Simulation summary

Calculations on Rb3GdV2O8 in P-3m1 with r2SCAN meta-GGA yield a μ_Gd of 6.85 μ_B. Calculations on NiCo8Si4B2 in I-42m with r2SCAN meta-GGA yield a μ_Co of 0.92 μ_B, a μ_Ni of 0.18 μ_B, a μ_Si of -0.04 μ_B and a μ_B of -0.04 μ_B. Calculations on T-phase Al18Mn2Mg3 with r2SCAN meta-GGA yield a μ_Mn of 2.29 μ_B. With r2SCAN meta-GGA, we obtain for Mn3Rh4Si in I4/mmm a μ_Rh of 0.48 μ_B and a μ_Si of -0.05 μ_B. Calculations on Cu5FeO8 in F-43m with r²SCAN+U yield a μ_Fe of -3.72 μ_B. Calculations on PtRaAsO6 in P312 with r2SCAN meta-GGA yield a μ_Pt of 0.29 μ_B. Calculations on U3NaRb3S8 in R-3m with r²SCAN+rVV10 yield a μ_U of 1.92 μ_B. Calculations on Na2SrVO9P2 in Pnma with r²SCAN+U yield a μ_V of 0.73 μ_B. Calculations on TlV2Br6 in C2/m with r²SCAN+U+rVV10 yield a μ_V of 2.27 μ_B. Calculations on Co2FeZr in R-3m with r2SCAN meta-GGA yield a μ_Co of 1.53 μ_B. Calculations on Ni14CrTi in P4/mmm with r2SCAN meta-GGA yield a μ_Ti of -0.11 μ_B and a μ_Cr of -2.56 μ_B. Experimentally, SnTiCo2 (Fm-3m) has an ordered moment of 1.03 μB (for Co, Moment per Co). Calculations on SnTiCo2 in P63/mmc with r2SCAN meta-GGA yield a μ_Co of 1.22 μ_B and a μ_Ti of -0.24 μ_B.